monoclinic Ag₂CdGeSeTe₃ (Cm) was studied in HSE, where its length of lattice vector a equals 8.772 angstrom, its cell length b equals 8.897 angstrom, its unit cell dimension c equals 7.656 angstrom, its mass density equals 5.798 g/cm³, its mean nearest-neighbor separation equals 2.583 angstrom and its β (conventional cell) equals 124.2 °.

Within GGA-PBEsol, URuGa (P-62m) is found to have a magnetic moment of 0.48 μB/atom.

Within r²SCAN, Mo_Ti (site 2 of 2) in rhombohedral La₄Ti₃O₁₂ (R3̄) (1 out of 6) (remark: doubtful: differences from other cells or methods may come from unequal k-meshes, smearings or other settings) is found to have a largest on-site spin moment of 1.049 μB.

tetragonal Fe₅PtPd₃Ni (P4mm) was studied in GGA-PBEsol (remark: without LO-TO splitting), where its ω_max(Γ) equals 274 1/cm.

Within TASK, Mg6ZnO7 (I4/mmm) is found to have a calculated widest gap in the density of states around EF of 4.640 eV and a calculated electronic gap between occupied and empty levels of 4.640 eV.

Within r²SCAN, monoclinic SrCa₅Se₆ (C2/m) (remark: doubtful) is found to have a CBM effective mass of 0.40 m_0.

Au substituting for Pt in TiTaPtAl3 (Amm2) (1 in 6) was studied in HSE, where its substitution energy equals 1.14 eV.

Within GGA-PBEsol, KAs (P212121) is found to have a mean atomic volume of 30.7 Å³ per atom. Measurements on it find a volume of 31.13 Å³/atom (293 K, diffraction).

Within GGA-PBEsol, monoclinic Y₃FeAg (P2₁/m) is found to have a Debye temperature from elastic wave velocities of 192.4 K.

Within GGA-PBEsol, triclinic SnBGe₁₀ (P1) (near configuration) (remark: doubtful) is found to have a pairwise interaction energy ΔE_int (positive = repulsive) of 0.085 eV.

Within HSE03, the (110) surface of cubic Pd₂AuZn (Fm3̄m) (d_slab = 11.0 Å) is found to have a calculated energy band gap of 0.00 eV.

Within r²SCAN, Cu_Co in tetragonal IrCoGa₂ (P4/mmm) (1 out of 8) (remark: doubtful) is found to have a substitution energy of 0.54 eV.

orthorhombic CaSn₄Se₆ (Cmm2) was studied in GGA-PBEsol, where its length of lattice vector a equals 5.810 angstrom, its cell length b equals 17.55 angstrom, its unit cell dimension c equals 5.775 angstrom, its mass density equals 5.575 g/cm³, its mean nearest-neighbor separation equals 2.811 angstrom and its shortest interatomic distance equals 2.702 angstrom.

Within r²SCAN, the (112̄0) surface of trigonal InGa₂AlP₄ (P3m1) (d_slab = 3.9 Å) is found to have a surface formation energy of 0.63 J m⁻².

Within HSE, Cu3PS4 (Pmn21) is found to have a calculated widest gap in the density of states around EF of 2.243 eV and a calculated electronic gap between occupied and empty levels of 2.243 eV.

Within GGA-PBEsol, Sbᵢ[0] in monoclinic In₃AlP₃Sb (Pm) (32-atom host supercell) (remark: doubtful) is found to have a total spin moment per cell of 0.284 μB and a largest on-site spin moment of 0.041 μB.